Formula; Space group; Case; expt.; Theory; Remark; Result
Pb2AlNbO6; No. 225; -; -; MS-B86bl; -; volume 12.3 Å³/atom
Zr2CuAs4; No. 115; -; -; DFT (r2SCAN); -; lowest optical phonon at the zone centre (negative if imaginary) 81.06 cm⁻¹
BeCd2STe2; No. 119; -; -; PET-OMAD-S (machine-learned potential); without LO-TO splitting; highest zone-center phonon frequency 455 cm-1
GdCuO2; No. 194; -; -; DFT-PBEsol; -; "elastic constant C33 264.1 GPa; elastic constant C44 11.87 GPa; largest spin moment on one atom 6.843 μB; Poisson's ratio (Hill average) 0.383"
YAg2Zn2; No. 139; -1.2% biaxial strain parallel to (110); -; DFT (r2SCAN); -; "lattice constant a 4.096 Å; lattice constant c 11.28 Å; density 7.642 g/cm³; mean distance to the nearest neighbour 2.625 Å; shortest distance from Ag to its first shell of neighbours 2.611 Å; longest distance from Ag to its first shell of neighbours 2.929 Å"
chalcopyrite CuInTe2; -; -; formation enthalpy -107.1 kJ/mol; rev-vdW-DF2; doubtful: it includes the strain energy of another functional's geometry; formation energy -0.20 eV/atom
BeHg3Te4; P3m1; -; -; SCAN0; -; computed band gap 0.94 eV
CrIr3; Pm-3m; +1% uniaxial strain along [111]; -; DFT (r2SCAN); -; volume 13.9 Å³/atom
CsLaS2; No. 166; -; -; WC; -; computed band gap 2.41 eV
4H-SnS2; -; -; "a = 3.647, c = 11.811 Å (4-layer polytype); SnS2 (berndtite, P-3m1): density 4.5 g/cm³ (synthetic)"; r2SCAN+D3(BJ); -; "lattice constant a 3.658 Å; lattice constant c 11.89 Å; density 4.405 g/cm³; mean distance to the nearest neighbour 2.568 Å; shortest distance from Sn to its first shell of neighbours 2.568 Å; longest distance from Sn to its first shell of neighbours 2.569 Å"
Zn3S2Te; I-4m2; -1% uniaxial strain along [001]; -; r2SCAN-L; -; "energy relative to the unstrained cell 0.756 meV/atom; uniaxial stress, positive in tension -0.451 GPa"
hexagonal-diamond Ge; No. 194; +2.4% biaxial strain parallel to (11-20); -; SevenNet-l3i5 (machine-learned potential); -; "energy relative to the unstrained cell 8.330 meV/atom; mean in-plane stress, positive in tension 2.259 GPa"
LuCuOS; No. 67; -; -; DFT (r2SCAN); -; formation energy -2.18 eV/atom
ordered In0.25Ga0.5Al0.25Sb0.75As0.25; No. 38; -; -; DFT (r2SCAN); -; "density 5.179 g/cm³; mean distance to the nearest neighbour 2.591 Å; lattice constant a 4.347 Å; lattice constant b 8.659 Å; lattice constant c 12.29 Å; mean distance from Sb to its 4 nearest neighbours 2.685 Å"
BaCoSO; P21/m; -; -; vdW-DF-C09; doubtful: it includes the strain energy of another functional's geometry; formation energy -1.72 eV/atom
AgGa2AsTe2; No. 119; -; -; hybrid DFT (HSE06); -; mean electron effective mass 0.06 m_e
ScPt2Al; P63/mmc; -; -; DFT-PBEsol; -; phonon-limited resistivity at 300 K 24.3 μΩ cm
ZnCuSi; No. 216; -; -; DFT (r2SCAN); -; phonon-limited resistivity at 300 K 6.9 μΩ cm
Ca2PtAu; P4/mmm; -; -; DFT (r2SCAN); -; formation energy -0.89 eV/atom
CSi3; No. 187; -; -; r2SCAN+rVV10; -; computed band gap 0.00 eV
Sr2Ni3; No. 164; -; -; DFT-PBEsol; -; volume 24.3 Å³/atom
KSbTe2; No. 15; -; -; PET-MAD-S 1.6 (machine-learned potential); -; volume 40.8 Å³/atom
monoclinic Y2O3; -; uniaxially strained by +2.25% along [100]; unstrained Y2O3 (Ia-3): band gap 5.6 eV (approximate); revTPSS; -; computed band gap 4.10 eV
BaAuGe; P63/mmc; -; -; r2SCAN+rVV10; doubtful: it includes the strain energy of another functional's geometry; formation energy -0.73 eV/atom